Simulation summary

Calculations on Ni5(SO3)4Br2 (space group P-1, #2) with r²SCAN+U yield an average volume per atom of 14 Å³ per atom.

Calculations on Ba4Mo3O10 (space group I4/mmm, #139) with r2SCAN yield a theoretical density of 6.80 g/cc, a formation energy ΔEcp relative to the most competing phases of 1 meV/atom, a cohesive energy of 5.80 eV/atom and a DOS at the Fermi level of 0.29 per eV per atom.

Calculations on Ca2PbO4 (space group Pbam) with r²SCAN+rVV10 yield a shear modulus of elasticity of 61 GPa and a Young's modulus (Y) of 156 GPa.

Calculations on Fe5Ir4 (space group I4/mmm) with r2SCAN yield a flat-surface absorptance averaged over the solar spectrum of 32 %, a daylight transmittance at a film thickness of 10 nm of 11 %, a plasmonic quality factor −ε1/ε2 at 633 nm of 0.21, an optical reflectivity at a wavelength of 633 nm of 67 %, an avg. imaginary dielectric constant from band-to-band transitions (800–2500 nm) of 72.4 and a mean absorption cross section per unit volume of a small sphere in water at wavelengths from 700 to 1350 nm of 2.8 μm² per μm³.

Experimentally, MgSiN2 (Pna21) has a smallest direct gap of 6.35 eV (film, optical transmittance). With G₀W₀@r²SCAN, we obtain for orthorhombic magnesium silicon nitride (start: r²SCAN) a minimum direct G0W0 band gap (r2SCAN starting point) of 6.73 eV and a ΔEg (direct minus fundamental, G0W0 from r²SCAN) of 0.45 eV.

Calculations on K2MnV4O12 (space group P2_1/c, #14) with r²SCAN+U (remark: the magnetic order is undecided) yield a net magnetic moment μ of 0.3 μB/atom.

Calculations on Er2Ir3Sn5 (space group Cmc2_1, #36) with r2SCAN yield an average volume per atom of 21 Å³ per atom.

With r²SCAN+rVV10, we obtain for La4Te7 (space group P-4b2, #117) an E_f of -1.7 eV/atom.

Calculations on SrAgIn4 (space group Cmcm, #63) with r2SCAN yield a ρ(300 K) of 29 μΩ cm.

Calculations on Ta2NiSe7 (space group C2/m, #12) with r²SCAN+rVV10 yield a calculated band gap of 0.0 eV.

Calculations on the (10-10) surface of Ca3AsP2 (space group P-62m) with r²SCAN+rVV10 yield an E_surf of 1.2 J/m2.

With r2SCAN, we obtain for the (22-1) surface plane of Hg2ZnS3 (space group Cc, #9) an E_surf of 0.4 J/m2.

With GW (G₀W₀@r²SCAN), we obtain for Sr3As4 (space group Fdd2, #43) (start: r²SCAN) a calculated band gap of 1.4 eV.

Calculations on Chevrel-phase NdMo6Se8 with r²SCAN+rVV10, from the Fermi surface yield a mean intraband plasma frequency of 1.26 eV.

Calculations on ordered AgIn0.5Ga0.5O2 (space group P-3m1, #164) with HSE06 yield a calculated minimum direct energy gap of 2.74 eV.

Calculations on Ag2CdSnTe3Se (space group Cm) (temperature: 300) with Boltzmann equation in PBEsol (remark: without scattering by electrons) yield a mean κL at room temperature (BTE, PBEsol) of 1.30 W m⁻¹ K⁻¹, a lattice thermal conductivity along the least conductive direction at room temperature (BTE, PBEsol) of 1.23 W m⁻¹ K⁻¹ and a κL,max/κL,min at room temperature from the PBEsol phonon BTE of 1.09.

Calculations on K4CuTeO6 (space group P-1, #2) with r²SCAN+U yield an E_f of -1.5 eV/atom.

Calculations on YAg3 (space group I4/mmm, #139) with r2SCAN yield an average volume per atom of 20 Å³ per atom.

With HSE06, we obtain for ThTe2Cl2 (space group C2/m, #12) a net magnetic moment μ of 0.0 μB/atom.

With r2SCAN, we obtain for Nd2Cu2Hg (space group P4/mbm, #127) a bulk modulus K of 70 GPa.

With r2SCAN, we obtain for the (110) surface plane of LiZn2GaS4 (space group I-42m, #121) an E_surf of 0.6 J/m2.

With r2SCAN, we obtain for SrLa8Co4 (space group I4/m, #87) an average volume per atom of 32 Å³ per atom.

With r2SCAN, we obtain for Ca2VO3 (space group P-3m1) a theoretical density of 4.07 g/cc, a formation energy ΔEcp relative to the most competing phases of 35 meV/atom and a cohesive energy of 5.77 eV/atom.

Calculations on thulium oxide iodide (space group P4/nmm, #129) with r²SCAN+D4 (remark: 4f moments left out) yield a net magnetic moment μ of 0.0 μB/atom.